Calculated properties

HSE06@PBE run on monoclinic AlPO4(001) [P21], 13.5 Å film finished: computed VBM–CBM gap = 6.38 eV [measured: bulk AlPO4 (phase not stated): optical gap = 8.1 eV]
DFT (PBEsol) run on Ag2CO3 [P21/m], (001) surface, 9.8 Å film finished: computed VBM–CBM gap = 1.12 eV [measured: bulk Ag2CO3 (monoclinic, P21/m): band gap = 2.5 eV]
HSE06@PBE run on tetragonal BSbO4(110) [I41/amd], 8.9 Å film finished: computed VBM–CBM gap = 3.37 eV
LDA (VWN) run on Hf2TiSe6 [R-3], sheet, 2 layers finished: computed VBM–CBM gap = 0.00 eV
HSEsol run on rhombohedral Sb2S3 [R-3m], two-dimensional (2D) nanosheet, 3 layers finished: computed VBM–CBM gap = 0.67 eV [measured: bulk Sb2S3 (orthorhombic, Pnma): band gap = 1.72 eV (298 K, direct)]
DFT (LDA) run on CaAg [Cmcm], (010) surface, 17.1 Å film finished: computed VBM–CBM gap = 0.00 eV
hybrid DFT (HSE06) run on InAlO3 [P63/mmc], (10-10) surface, 5.6 Å film finished: computed VBM–CBM gap = 3.08 eV
hybrid DFT (HSE06) run on cubic Y4P2Se3 [P-43m] finished: computed VBM–CBM gap = 0.86 eV
DFT (LDA) run on rhombohedral SnP2S6 [R3] finished: computed VBM–CBM gap = 1.02 eV [measured: band gap = 2.3 eV (layered rhombohedral R3, single crystal, UV-Vis-NIR transmission)]
HSE06@PBE run on monoclinic RbGeBrI2 [Cm] finished: computed VBM–CBM gap = 0.74 eV
HSE06@PBE run on trigonal Cd2HgS2Se(11-20) [P3m1], 8.6 Å film finished: computed VBM–CBM gap = 1.97 eV
DFT (r2SCAN) run on tetragonal Zr2Au [I4/mmm] finished: computed VBM–CBM gap = 0.00 eV
DFT (PBE) run on rhombohedral Li4CaMgSi2 [R3m] finished: computed VBM–CBM gap = 0.00 eV
hybrid DFT (HSE06) run on rhombohedral Bi2Te3 [R-3m], two-dimensional (2D) nanosheet, 3 layers finished: computed VBM–CBM gap = 0.76 eV [measured: Bi2Te3 (rhombohedral tetradymite, R-3m): band gap = 0.14 eV (film, 10 layers, 300 K, ARPES)]
DFT (r2SCAN) run on AuGa [C2] finished: computed VBM–CBM gap = 0.00 eV [measured: AuGa (B31, Pnma): band gap = 0 eV (a metal, no gap)]
DFT (r2SCAN) run on PtSn, (10-10) film, about 7 Å thick, with Pb for the outermost Sn finished: computed VBM–CBM gap = 0.00 eV